Calculated properties

| Compound | Space group | Functional | Remark | Result | measured |
|---|---|---|---|---|---|
| I4/mmm Ca4Bi2O(001) grown on P42/mnm SnO2(110), lattice match 2 | - | r²SCAN+rVV10 with HSE06 band edges | - | valence offset (film less substrate) 4.29 eV; conduction offset (film less substrate) 2.36 eV | - |
| Ia-3d Y3Al5O12(100) covered by Fm-3m Pt(100) | - | r²SCAN+rVV10 | this method failed a lab check: work of separation | work of separation 1.62 J/m² | - |
| spinel ZnIn2O4 | Fd-3m | r2SCAN | - | volume 12.7 Å³ per atom | - |
| amorphous AlN on 4H-SiC | - | r2SCAN | a learned potential made the glass | insulator density 2.82 g/cm³; insulator's optical permittivity 4.18 | - |
| Fm-3m YSb(100) on R-3m CaCN2(01-12) | - | r²SCAN+rVV10 | this method failed a lab check: work of separation | work of separation 0.617 J/m² | - |
| LaScO3/Bi0.5Y0.5ScO3, (001) orientation, at the in-plane lattice constant of GdScO3 | - | a dielectric-dependent hybrid + spin-orbit coupling | - | hole barrier from the first layer into the second -0.858 eV; calculated first layer's gap 6.21 eV; calculated second layer's gap 4.19 eV | - |
| Fm-3m Al(100)/I-42m Cu2CdGeSe4(001) | - | r²SCAN+rVV10 with HSE06 band edges | this method failed a lab check: a barrier's change between two metals on one substrate | electron barrier -0.0964 eV; hole barrier 0.924 eV | - |
| BiOCl/MoTe2 bilayer | - | r²SCAN+rVV10 with HSE06 band edges | this method failed a lab check: barrier for holes | hole barrier from the lower sheet into the upper 3.09 eV | - |
| monazite-type CaSO4 | - | HSE06 | - | calculated band gap 8.32 eV | - |
| I41/amd CaCrO4(100) covered by Fm-3m TiN(100) | - | r²SCAN+rVV10 | - | shortest distance across 1.97 Å; interface dipole -2.37 eV | - |
| P-3m1 TiTe2(0001) covered by Pmmn Cu3Al(001), lattice match 2 | - | r²SCAN+rVV10 | - | work of separation 0.841 J/m²; shortest distance across 2.51 Å; contact potential -0.198 eV | - |
| TaIr | Pmma, #51 | r2SCAN | - | volume 15.8 Å³ per atom | volume = 15.47 Å³/atom (diffraction) |
| ZrSSe on Mo0.25W0.75S2 | - | r²SCAN+rVV10 with HSE06 band edges | - | electron barrier from the lower sheet into the upper -0.984 eV | - |
| R3m InGaZnO4(11-20) covered by Cmcm ScSi(111) | - | r²SCAN+rVV10 | this method failed a lab check: work of separation | work of separation 1.71 J/m² | - |
| Ti5Si3 | P63/mcm | r2SCAN | - | volume 15.3 Å³ per atom | volume = 15.57 Å³/atom (diffraction) |
| I41/a SrMoO4(001) grown on P4/nmm LaCuOS(001) | - | r²SCAN+rVV10 with HSE06 band edges | - | valence offset (film less substrate) -3.54 eV; conduction offset (film less substrate) -1.22 eV | - |